Calculated properties

With AM05, we obtain for Ti2WMoCo8 [P3m1] (at 6 GPa) a N(E) within ~0.4 eV of E_F of 1.421 states/eV per atom, a spin polarization around the Fermi energy of -9.87 % and a largest local magnetic moment (spin contribution) of 0.686 Bohr magnetons.
Calculations on L12 UTl3 with r2SCAN+SOC yield a N(E) within ~0.4 eV of E_F of 0.623 states/eV per atom, a largest local magnetic moment (spin contribution) of 2.553 Bohr magnetons and a maximum magnitude of the site-projected orbital moment of 1.348 Bohr magnetons. In experiments on it, the ordered moment is 1.6 μB (for U).
With DFT (LDA), we obtain for ZrVN2 [P3m1] a N(E) within ~0.4 eV of E_F of 0.615 states/eV per atom.
Calculations on NbO2 [Pa-3] with TPSS yield a N(E) within ~0.4 eV of E_F of 0.819 states/eV per atom.
Calculations on Ga4N2PAs [P3m1] (P3m1 order with 10% unlike pairs) with PBEsol+D3(BJ) yield a N(E) within ~0.4 eV of E_F of 0.071 states/eV per atom.
Calculations on Nb3W6Ta2Mo [Immm] (at 3 GPa) with DFT-PBEsol yield a N(E) within ~0.4 eV of E_F of 0.556 states/eV per atom.
Calculations on FePd3Pt5 [Imm2] (spins ferromagnetic) with TASK yield a N(E) within ~0.4 eV of E_F of 0.801 states/eV per atom, a spin polarization around the Fermi energy of -14.31 % and a largest local magnetic moment (spin contribution) of 3.684 Bohr magnetons.
With DFT-PBEsol, we obtain for Ti6NbAl5 [P2/m] (at 12 GPa) a N(E) within ~0.4 eV of E_F of 0.760 states/eV per atom.
Calculations on Zr4HfMoN6 [C2/m] with DFT-PBEsol yield a N(E) within ~0.4 eV of E_F of 0.327 states/eV per atom, a VRH shear modulus G of 73.14 GPa, an E_VRH of 192.0 GPa, a polycrystalline Poisson's ratio ν (Hill average) of 0.312, a longitudinal sound velocity v_l (polycrystalline) of 5.922 km s⁻¹ and a polycrystalline shear wave velocity of 3.093 km s⁻¹.
With LDA+SOC, we obtain for BaFePtP2 [F222] a N(E) within ~0.4 eV of E_F of 0.696 states/eV per atom, a largest local magnetic moment (spin contribution) of 1.065 Bohr magnetons and a maximum magnitude of the site-projected orbital moment of 0.064 Bohr magnetons.
With optPBE-vdW, we obtain for WMoRuCo5 [C2] (-0.8% uniaxial strain along [010]) a N(E) within ~0.4 eV of E_F of 0.918 states/eV per atom.
With BLYP, we obtain for CoNiCu9Al [P3m1] a N(E) within ~0.4 eV of E_F of 0.585 states/eV per atom, a spin polarization around the Fermi energy of -34.57 % and a largest local magnetic moment (spin contribution) of 1.257 Bohr magnetons.
With HSE06+D3(BJ), we obtain for TaNb2MoS8 [Pmm2] (+1% uniaxial strain along [100]) a N(E) within ~0.4 eV of E_F of 0.376 states/eV per atom.
With r2SCAN+rVV10, we obtain for Pt3ZrTeSe7 [P3m1] (at 1 GPa) a N(E) within ~0.4 eV of E_F of 0.258 states/eV per atom.
Calculations on HfZr2VN4 [C2] (no spin) with OFR2 yield a N(E) within ~0.4 eV of E_F of 0.469 states/eV per atom.
With DFT-HSE06, we obtain for Pu3Ge [P4mm] a N(E) within ~0.4 eV of E_F of 0.575 states/eV per atom and a largest local magnetic moment (spin contribution) of 4.973 Bohr magnetons.